Computed values

r2SCAN+rVV10 run on tin monoxide (SnO) [I4/m], -2.4% biaxial strain in the (100) plane finished: calculated smallest direct gap = 1.224 eV; vs experimental value: unstrained SnO (P4/nmm): smallest direct gap = 2.27 eV
DFT (PBEsol) run on MnRu [Imma], on the lattice of VRu finished: magnetic moment = 1.34 μB per atom
rev-vdW-DF2 run on stibnite Sb2S3 [Pnma] finished: volume = 24.2 Å³ per atom; vs experimental value: volume = 24.33 Å³/atom (225 K, diffraction)
OFR2 run on Pt3Fe [P4/mmm] (remark: not the ground state) finished: density of states within about 0.2 eV of the Fermi level = 0.972 states/eV per atom, mean Fermi velocity = 4.245 10⁵ m/s, spin polarisation near the Fermi level = -0.15 %, largest spin moment on one atom = 3.068 μB; vs experimental value: Pt3Fe (Cu3Au type, Pm-3m): ordered moment = 3.3 μB (for Fe, atomically ordered, neutron diffraction)